Crystal; Space group; System; Method; Remark; Result; observed
Cu2HgGeS2Te2; Fmm2; (010) in-plane biaxial strain of -0.8%; r2SCAN meta-GGA; -; volume 23.9 Å³/atom; -
BaCaIrAgN; Imma; (001) in-plane biaxial strain of +0.5%; HSE06 hybrid DFT; -; lowest optical phonon at the zone centre (negative if imaginary) 18.37 cm⁻¹; -
La2CdSi; Pmmm; -; MACE-MPA-0 (machine-learned potential); doubtful: it relaxed to a cell whose proportions differ from the given one's by over 8%; energy of formation -0.48 eV/atom; -
RhPt3Zn4; P4/mmm; -; PBEsol+SOC; -; density of states within about 0.2 eV of the Fermi level 0.212 states/eV per atom; -
Cu3In; I4/mmm; at the lattice parameters of Cu3Al; HSE06 hybrid DFT; -; computed band gap 0.00 eV; -
palladium monogermanide (PdGe); P213; -; optB88-vdW; -; volume 16.9 Å³/atom; PdGe (Pnma): volume 15.75 Å³/atom (diffraction)
ZrNi2Si2; I4/mmm; -; WC; -; volume 13.5 Å³/atom; volume 13.61 Å³/atom (diffraction)
Ga8PAs3Sb4; R3m; on the lattice of Al8PAs3Sb4; HISS+SOC; doubtful: so small a gap may close between the k-points; computed band gap 0.02 eV; -
Li2SiN2; I4/mmm; -; DFT (PBEsol); -; "lowest optical phonon at the zone centre (negative if imaginary) 219.8 cm⁻¹; mean electronic relative permittivity 4.514; long-wavelength refractive index (mean over directions) 2.124"; -
In2AlP2As; P3m1; (0001) in-plane biaxial strain of -1.5%; DFT (PBEsol); without LO-TO splitting; top optical phonon 426 cm-1; -
Mg2CdZnO4; P-42m; -; r2SCAN meta-GGA; without LO-TO splitting; top optical phonon 535 cm-1; -
Ti2TaN3; I4/mmm; -; r2SCAN meta-GGA; -; "density 8.849 g/cm³; mean distance to the nearest neighbour 2.106 Å; lattice constant a 3.047 Å; lattice constant c 12.88 Å; mean distance from the Ta site to its 6 nearest neighbours 2.155 Å"; -
Ga4AsP3; P-43m; -; PET-OMAD-S (machine-learned potential); -; volume 20.7 Å³/atom; -
PtCdAg2; P4mm; -; DFT (PBEsol); -; energy of formation -0.10 eV/atom; -
Bi4Se2S; R-3m; at a pressure of 4.5 GPa; r2SCAN+D3(BJ); -; lowest optical phonon at the zone centre (negative if imaginary) 34.32 cm⁻¹; -
CaTe; P63/mmc; +1.5% uniaxial strain along [1-100]; HSE06 hybrid DFT; -; computed smallest direct gap 2.889 eV; -
TiNbVBi; I4/mmm; +0.5% biaxial strain in the (100) plane; PET-OMAD-S (machine-learned potential); without LO-TO splitting; top optical phonon 236 cm-1; -
ScCu2GaO4; P-3m1; (0001) in-plane biaxial strain of +1.5%; DFT (PBEsol); -; "energy relative to the unstrained cell 3.547 meV/atom; mean in-plane stress, positive in tension 3.439 GPa"; -
CsRb2MgI5; Immm; -; PBE0; -; computed band gap 4.62 eV; -
Mg3Au3Ge; R-3m; -; PET-MAD-S 1.6 (machine-learned potential); -; bulk modulus 73 GPa; -
BaSr2CaPt; P4/mmm; -; MS2; doubtful: it includes the strain energy of another functional's geometry; energy of formation -0.32 eV/atom; -
tin sesquioxide (Sn2O3); C2/m; -; HISS; -; computed band gap 2.43 eV; -
Ga6N2P2SbAs; P1; -; MACE-MPA-0 (machine-learned potential); without LO-TO splitting; top optical phonon 410 cm-1; -
V2AlC MAX phase; P63/mmc; -0.5% biaxial strain in the (10-10) plane; HISS; -; volume 11.3 Å³/atom; -